Benchmark for K2Cu2ThS4 (C2/m)

### Band gap
| source | value | notes |
|---|---|---|
| HISS | 2.39 eV | calculated |
| DD-r²SCANH with spin-orbit coupling | 2.45 eV | calculated |
| DFT (PBEsol) | 0.96 eV | calculated |
| hybrid DFT (HSE06) | 1.95 eV | calculated |
| SG4 | 1.12 eV | calculated |
| r²SCAN+D3(BJ) | 1.25 eV | calculated |
| CAM-B3LYP+SOC | 4.81 eV | calculated |
| TM | 1.09 eV | calculated |
| DFT (r2SCAN) | 1.30 eV | calculated |
| r²SCAN+rVV10 | 1.23 eV | calculated |
| N12 | 1.39 eV | calculated |
| r²SCANh | 2.04 eV | calculated |
| measured | 2.17 eV | optical measurement |